Calculated properties

ordered Sc₀.₅Al₀.₅N (R-3m) by PBE -> reciprocal of the direction-averaged inverse hole effective mass 0.484 m0
MgZn2Se3 (I-4m2) by PBEsol -> reciprocal of the direction-averaged inverse hole effective mass 0.301 m0, G_Hill 22.62 GPa, isotropic Young's modulus in the Voigt–Reuss–Hill (VRH) scheme 60.12 GPa, second-order elastic constant C11 96.67 GPa, second-order elastic constant C12 29.05 GPa
cubic BAs (F-43m), +1.6% biaxial strain in the (111) plane by PBE -> reciprocal of the direction-averaged inverse hole effective mass 0.232 m0
calcite (CaCO₃), +1.5% uniaxial strain along [0001] by r2SCAN -> reciprocal of the direction-averaged inverse hole effective mass 2.631 m0
KNaTe (P4/nmm) by LDA -> reciprocal of the direction-averaged inverse hole effective mass 0.637 m0
wurtzite ZnS (P6₃mc), at 5 GPa by r2SCAN -> reciprocal of the direction-averaged inverse hole effective mass 0.480 m0 [experiment: ZnS (P63mc) at ambient pressure: hole mass = 0.49 m_e (in the basal plane, top)]
zinc-blende InP (F-43m) by SCAN -> reciprocal of the direction-averaged inverse hole effective mass 0.159 m0 [experiment: hole mass = 0.4 m_e (sphalerite)]
w-AlN, +2% biaxial strain in the (0001) plane, other dimensions held by PBE -> reciprocal of the direction-averaged inverse hole effective mass 0.632 m0, strain energy E_s 12.53 meV/atom, mean in-plane stress σ_∥ (positive = tensile) 9.206 GPa
MgCN₂ (R-3m), +1.2% biaxial strain in the (0001) plane by BLYP -> reciprocal of the direction-averaged inverse hole effective mass 1.287 m0, strain energy E_s 1.466 meV/atom, mean in-plane stress σ_∥ (positive = tensile) 1.872 GPa
CaZn₂P₂ (P-3m1), -1% uniaxial strain along [0001] by LDA (VWN) -> reciprocal of the direction-averaged inverse hole effective mass 0.215 m0
ordered Ga₀.₂₅Al₀.₇₅N (P3m1) by PW91 -> reciprocal of the direction-averaged inverse hole effective mass 0.716 m0
C (Fd-3m), +2% biaxial strain in the (001) plane, other dimensions held by PBEsol -> reciprocal of the direction-averaged inverse hole effective mass 0.334 m0, mean in-plane stress σ_∥ (positive = tensile) 22.33 GPa [experiment: unstrained C (diamond, Fd-3m): hole mass = 0.75 m_e (Hall effective mass)]
GaAlN2 (R-3m) by r2SCAN (remark: doubtful) -> reciprocal of the direction-averaged inverse hole effective mass 0.851 m0
rock-salt CaS by rSCAN -> reciprocal of the direction-averaged inverse hole effective mass 0.514 m0
zinc-blende AlP (F-43m), +1% biaxial strain in the (001) plane, other dimensions held by r2SCAN -> reciprocal of the direction-averaged inverse hole effective mass 0.361 m0, strain energy E_s 2.544 meV/atom, mean in-plane stress σ_∥ (positive = tensile) 1.973 GPa
O3-NaRhO₂ (R-3m), -3% biaxial strain in the (0001) plane by WC -> reciprocal of the direction-averaged inverse hole effective mass 3.200 m0, strain energy E_s 18.85 meV/atom, mean in-plane stress σ_∥ (positive = tensile) -9.422 GPa
rock-salt BaS, -1% biaxial strain in the (001) plane by GLLB-SC (remark: doubtful) -> reciprocal of the direction-averaged inverse hole effective mass 0.651 m0
RbInSe₂ (R-3m) by WC -> reciprocal of the direction-averaged inverse hole effective mass 0.529 m0
rhombohedral GeTe, -1.6% biaxial strain in the (0001) plane by PBE -> reciprocal of the direction-averaged inverse hole effective mass 0.226 m0 [experiment: GeTe (R3m): hole mass = 0.3 m_e (2e+20 carriers per cm³, density-of-states)]
zinc-blende CdTe, -3% uniaxial strain along [111] by revTPSS -> reciprocal of the direction-averaged inverse hole effective mass 0.203 m0, strain energy E_s 4.664 meV/atom, longitudinal stress in uniaxial tension (+) or compression (−) -1.367 GPa [experiment: unstrained CdTe (zincblende, F-43m): hole mass = 0.66 m_e (77 K)]
alpha-LiAlO2 (R-3m), -0.8% biaxial strain in the (11-20) plane by PBEsol (remark: doubtful) -> reciprocal of the direction-averaged inverse hole effective mass 1.645 m0
NaCl-type SrTe, at 0.5 GPa by PBEsol -> reciprocal of the direction-averaged inverse hole effective mass 0.326 m0, G_Hill 22.64 GPa, isotropic Young's modulus in the Voigt–Reuss–Hill (VRH) scheme 56.71 GPa, second-order elastic constant C11 93.04 GPa, second-order elastic constant C12 10.80 GPa
wurtzite Si₀.₅Ge₀.₅ (P6₃mc), -0.8% biaxial strain in the (0001) plane by r2SCAN -> reciprocal of the direction-averaged inverse hole effective mass 0.189 m0, strain energy E_s 2.004 meV/atom, mean in-plane stress σ_∥ (positive = tensile) -1.772 GPa
ordered In₀.₂₅Ga₀.₅Al₀.₂₅As (P-4m2), on the lattice of InGa2AlP4 by GLLB-SC -> reciprocal of the direction-averaged inverse hole effective mass 0.193 m0
Ba2ZnN2 (I4/mmm) by PBE (remark: doubtful) -> reciprocal of the direction-averaged inverse hole effective mass 0.685 m0
AlBAs2 (P-4m2), +1% biaxial strain in the (001) plane by r2SCAN -> reciprocal of the direction-averaged inverse hole effective mass 0.231 m0, strain energy E_s 1.915 meV/atom, mean in-plane stress σ_∥ (positive = tensile) 1.760 GPa
ordered Cd₀.₅Zn₀.₅S (P-4m2), at 0.5 GPa by r2SCAN -> reciprocal of the direction-averaged inverse hole effective mass 0.373 m0
InAl₂Sb₃ (I-4m2) by r2SCAN+D3(BJ) -> reciprocal of the direction-averaged inverse hole effective mass 0.160 m0
BeZnS₂ (P3m1), +1% uniaxial strain along [0001] by LDA (VWN) -> reciprocal of the direction-averaged inverse hole effective mass 0.530 m0
rock-salt CsF (Fm-3m), at 6 GPa by PBEsol -> reciprocal of the direction-averaged inverse hole effective mass 1.399 m0
YScAlN₃ (P3m1) by PBE+SOC -> reciprocal of the direction-averaged inverse hole effective mass 0.429 m0
CaMg₂As₂ (P-3m1) by PBE -> reciprocal of the direction-averaged inverse hole effective mass 0.237 m0